Crystal & Space group & System & Method & Remark & Result & observed \\
\hline
AgNCO & P21/m & Sb substituting for Ag, 1 in 8 & rVV10 & - & substitution energy 1.2 eV & - \\
Sr$_{2}$Ni$_{4}$Ga$_{3}$Sn & C222, #21 & substitutional Hg on the Ga site (Hg$_{Ga}$) (4-fold site), 1 in 9 & HSE06 & - & density of states within about 0.4 eV of the Fermi level 0.419 states/eV per atom & - \\
Ag$_{5}$Cu$_{3}$ & Pmm2, #25 & substitutional Mn on the Cu site (Mn$_{Cu}$) (site 2 of 2), 1 in 12 & r2SCAN & - & density of states within about 0.4 eV of the Fermi level 0.288 states/eV per atom; spin polarisation near the Fermi level -6.60 %; net spin moment of the cell 4.281 μB; largest spin moment on one atom 4.226 μB & - \\
AgGaTe2 & R3m & - & r²SCAN+SOC & - & volume 31 Å³ per atom & AgGaTe2 (I-42d): volume 29.51 Å³/atom (diffraction) \\
LuScO$_{3}$ & Pnma, #62 & - & HSE06 & - & lattice constant a 5.642 Å; lattice constant b 7.913 Å; lattice constant c 5.347 Å; density 7.455 g/cm³; mean distance to the nearest neighbour 2.103 Å; shortest distance between two atoms 2.064 Å & - \\
Cu$_{5}$Se$_{2}$O & P2$_{1}$/m, #11 & - & LDA & - & density of states within about 0.4 eV of the Fermi level 0.383 states/eV per atom & - \\
PdSnS$_{4}$ & C2/m, #12 & neutral S self-interstitial (S$_{i}$), 36-atom cell, from the pure elements & LDA & doubtful: it includes the strain energy of another functional's geometry & formation energy 0.9 eV & - \\
Sn$_{2}$CN$_{2}$O & Pccn, #56 & substitutional Cl on the O site (Cl$_{O}$), 1 in 8 & r²SCAN+rVV10 & doubtful: it includes the strain energy of another functional's geometry & substitution energy 3.2 eV & - \\
Cu3N & Pm-3m & Cd substituting for Cu, 1 in 24 & PBEsol & doubtful & substitution energy 0.1 eV & - \\
YPd$_{2}$Sn$_{2}$ & P4/nmm, #129 & (100) slab, 6.6 Å film & rev-vdW-DF2 & - & work function 4.3 eV & - \\
PbClBr & Pnma, #62 & (110) slab, 7.8 Å film & PBEsol & - & surface energy 0.2 J/m² & - \\
Zr$_{2}$TiPtS$_{8}$ & P2/m, #10 & - & MACE-MPA-0+D3(BJ) (machine-learned potential) & - & formation energy -1.2 eV per atom & - \\
SnGe$_{6}$ & P-1, #2 & substitutional Al on the Sn site (Al$_{Sn}$), 1 in 4 & HSE06 & - & calculated widest gap near the Fermi level 0.223 eV; calculated gap between filled and empty levels 0.000 eV & - \\
Pd$_{2}$CoNiGe$_{2}$ & P-4m2, #115 & - & HSE06 & - & calculated band gap 0.0 eV & - \\
Ga$_{4}$Al$_{2}$PAs$_{5}$ & R3, #146 & substitutional Ge on the P site (Ge$_{P}$), 1 in 4 & r2SCAN & - & substitution energy 1.6 eV & - \\
Cd$_{5}$HgSe$_{6}$ & P31m, #157 & - & PET-OMAD-S+D3(BJ) (machine-learned potential) & - & bulk modulus 56 GPa & - \\